DFT results

Compound  Space group  experiment  Theory  Average volume per atom [Å³/atom]
EuIrIn2  Cmcm  -  r2SCAN meta-GGA  23.0
PbSnO4  Cmmm  -  r2SCAN meta-GGA  13.1
MnCrF5  C2/c  volume = 12.86 Å³/atom (diffraction)  r2SCAN+U  12.9
Mn2NbS6  C2/m  -  r2SCAN meta-GGA  19.9
Cu2NiTeO6  Ibca  -  r2SCAN+U  10.9
Ba3Sr4O7  R-3m  -  r2SCAN meta-GGA  18.9
FeCo3  P-6m2  -  revTPSS  10.6
monoclinic caesium tin chloride  P21/c  volume = 34.30 Å³/atom (diffraction)  r2SCAN+rVV10  33.1